DFT results

With AM05, we obtain for Li$_2$FeCoO$_4$ in No. 12 a theoretical band gap of 0.00 eV.
With DFT-r2SCAN, we obtain for HfTaMoC$_3$ in No. 164 (pressure: 20 GPa) a theoretical band gap of 0.00 eV.
With DFT (LDA), we obtain for HfTe$_5$ in No. 63 a theoretical band gap of 0.00 eV. Experiment gives HfTe5 (Cmcm) a band gap of 0.02 eV (single crystal, Arrhenius fit of resistance).
With DFT-PBEsol, we obtain for Nb$_3$Al$_5$ in No. 47 (ε$_{biax}$ = -0.75% in the (001) plane) a theoretical band gap of 0.00 eV.
Calculations on PbBr$_2$ in No. 136 (+1% biaxial strain in (001), no Poisson relaxation) with HSE06@PBE yield a theoretical band gap of 3.17 eV. As measured, unstrained PbBr2 (Pnma) has an optical gap of 3.97 eV (8 K, polarized reflectance).
With DFT-PBE, we obtain for ScNbO4 in P21 a theoretical band gap of 2.75 eV. In the lab, ScNbO4 (monoclinic wolframite-type, P2/c) shows a band gap of 4.8 eV (powder, UV-vis diffuse reflectance).
With HSE06@PBE, we obtain for SnSi$_3$ in No. 115 a theoretical band gap of 0.75 eV.
Calculations on Ga4N3As in P3m1 (-1.5% uniaxial strain along [1-100]) with DFT (LDA) yield a theoretical band gap of 0.00 eV.